Computed values

tetragonal ULi2F8 (I4/mmm) was studied in HSEsol, where its theoretical energy band gap equals 4.71 eV.

Within SCAN, AlSb is found to have an atomic volume of 29.4 Å3/atom. In experiments on it, the volume is 28.86 Å³/atom (diffraction).

tetragonal CS2 (P42/mnm) (external pressure of 1 GPa) was studied in HSE, where its theoretical minimum direct band gap equals 3.503 eV.

trigonal Al5InN6 (P3m1) (ε_biax = -3% in the (0001) plane) was studied in GW (G0W0@PBE), where its theoretical minimum direct band gap equals 2.354 eV.

Within r²SCAN, Ag2CdBr2I2 (P1) is found to have a bulk modulus B of 14 GPa.

tetragonal Al4PbBaS8 (P422) (ε_biax = +3% in the (100) plane) was studied in LDA, where its theoretical energy band gap equals 2.79 eV.

Within HSE06+D3(BJ), rhombohedral TaZrHfS6 (R3) (remark: doubtful: it includes the strain energy of another functional's geometry) is found to have a formation energy of -1.59 eV atom⁻¹.

Within GGA-PBEsol, trigonal CuNiCo (P3m1) (external pressure of 4 GPa) is found to have an electronic density of states near the Fermi level (within about 0.2 eV) of 1.035 states/eV per atom, an average Fermi velocity of 3.051 10⁵ m/s, an electron spin polarization in an energy window around E_F of -66.55 %, a maximum local spin moment of 1.545 μ_B, a magnetocrystalline anisotropy energy E_MCA (positive favors an easy axis) of 0.034 meV/atom and a uniaxial magnetocrystalline anisotropy constant K_u (positive for easy axis) of 0.516 MJ/m³.